At the DFT (PBEsol) level, GeBiInS4 (space group I-4m2) shows a calculated band-gap energy of 0.0 eV.
According to PBE+D3(BJ), ScAgBr4 (space group P2/m) (remark: without LO-TO splitting) has an ω_max(Γ) of 261 1/cm.
At the PET-MAD-S 1.6 (machine-learned potential) level, ordered Sn0.5Si0.5C (space group P3m1) (P3m1-ordered, unlike-pair fraction 25%) shows an average volume per atom of 13 Å³ per atom.
According to Tersoff (force field), GeSi13 (space group R3m) (+1% (0001) biaxial strain) has a strain energy of 2.638 meV/atom and a mean in-plane stress σ∥ (positive = tensile) of 2.064 GPa.
At the r2SCAN meta-GGA level, ordered Cd0.5Hg0.5Te (space group P3m1) (under uniaxial strain of -1% in the [11-20] direction) shows a lowest optical phonon frequency at Γ (imaginary shown as negative) of 22.01 1/cm.
At the BLYP level, BaTiO3 (barium titanate) (space group Pm-3m) (at the lattice parameters of SrTiO3) shows a calculated smallest direct gap of 1.960 eV. Measurements on unstrained BaTiO3 (Pm-3m) find a band gap of 3.41 eV (thermal gap from high-temperature equilibrium conductivity (above 600 C), conductivity minimum vs PO2).
At the PET-OMAD-S (machine-learned potential) level, KLaTi2O6 (space group Amm2) (+1% (001) biaxial strain) (remark: without LO-TO splitting) shows an ω_max(Γ) of 683 1/cm.
According to GFN1-xTB (tight binding), InP (indium phosphide) (space group Pa-3) (remark: without LO-TO splitting) has an ω_max(Γ) of 338 1/cm. Experiment gives InP (zinc blende, F-43m) a highest zone-centre phonon of 305 cm⁻¹ (single crystal, 300 K, Raman scattering).
At the DFT (PBE) level, K2Au4CdS4 (space group Ibam) shows a formation energy per atom of -0.6 eV per atom.
At the DFT (PBE) level, ZrCr4N5 (space group I4/mmm) (at the lattice parameters of ZrTi4N5) shows a near-Fermi-level density of states (DOS, window half-width ≈ 0.2 eV) of 0.489 states/eV per atom, a spin polarization near the Fermi level of 48.53 % and a maximum site-projected spin moment of 2.889 μB.
At the PET-OMat-S (machine-learned potential) level, W2AlN (space group P63/mmc) shows a formation energy per atom of -0.1 eV per atom.
At the r2SCAN meta-GGA level, In4Ga2NSb5 (space group P3m1) shows an average volume per atom of 30 Å³ per atom.